crystal & space group & system & functional & remark & result & measured \\
\hline
Ti$_{6}$ZnTe & Pm$\bar{3}$, No. 200 & - & DFT-r2SCAN & - & average volume per atom 16.9 Å^3/atom & - \\
Cs$_{2}$Pt$_{3}$Se$_{4}$ & Fmmm, No. 69 & - & DFT-HSE06 & - & calculated bandgap energy 2.22 eV & - \\
P & P6/mmm & - & DFT-PBE & - & magnetic moment 0.00 μB per atom & - \\
Tl2NiCl5 & P4/mmm & - & r2SCAN+U & - & density 4.79 g/cm3; energy above the lowest-energy combination of other phases 135 meV atom⁻¹ & - \\
Ni$_{3}$TeO$_{6}$ & R$\bar{3}$, No. 148 & - & r2SCAN+U & - & formation energy from the elements -1.22 eV/atom & Ni3TeO6 (R3): formation enthalpy = -1265 kJ/mol (powder, 298 K, transpiration vapour pressure) \\
VPS$_{3}$ & C2/m, No. 12 & - & r2SCAN+rVV10 & - & formation energy from the elements -0.79 eV/atom & - \\
Rb2ThI6 & Fm-3m & - & DFT-HSE06 & - & calculated bandgap energy 3.81 eV & - \\
Ta(BO3)(TeO3) & P3 & - & DFT-PBE & - & density 5.60 g/cm3; energy above the lowest-energy combination of other phases 21 meV atom⁻¹; energy of cohesion 6.04 eV/atom & - \\
LiCo$_{6}$P$_{4}$ & P$\bar{6}$m2, No. 187 & - & DFT-r2SCAN & - & largest site-resolved magnetic moment 0.64 μB; spontaneous magnetization 0.00 T; abs((N_↑ − N_↓)/(N_↑ + N_↓)) at E$_{F}$ 0.0 %; energy by which FM order is favored over the best competing order -9 meV per magnetic atom & - \\
Pd$_{3}$AuS$_{4}$ & P4$_{2}$/m, No. 84 & - & DFT-r2SCAN & - & average volume per atom 17.9 Å^3/atom & - \\
Cu$_{2}$O(AsO$_{4}$) & C2/m, No. 12 & - & DFT-r2SCAN & - & density 4.73 g/cm3; energy of cohesion 4.02 eV/atom & - \\
fluorite-type SrBr$_{2}$ & - & - & r2SCAN+rVV10 & - & formation energy from the elements -2.40 eV/atom & SrBr2 (α, P4/n): formation enthalpy = -718 kJ/mol (298 K) \\
Fe$_{2}$InCrSe$_{6}$ & P2$_{1}$/m, No. 11 & - & DFT-r2SCAN & the magnetic order is undecided & largest site-resolved magnetic moment 3.47 μB; spontaneous magnetization 0.14 T; abs((N_↑ − N_↓)/(N_↑ + N_↓)) at E$_{F}$ 1 %; energy by which FM order is favored over the best competing order -202 meV per magnetic atom & - \\
LiCr$_{2}$F$_{6}$ & Pc, No. 7 & - & r2SCAN+U & - & average volume per atom 11.3 Å^3/atom & - \\
Cs$_{2}$NbOBr$_{5}$ & I4mm, No. 107 & start: HSE06 & GW (G0W0 from HSE06) & - & calculated bandgap energy 4.03 eV & - \\
Br2 Hg1 Li2 S1 & Cmc2$_1$ & - & r2SCAN+rVV10 & - & average volume per atom 25.1 Å^3/atom & - \\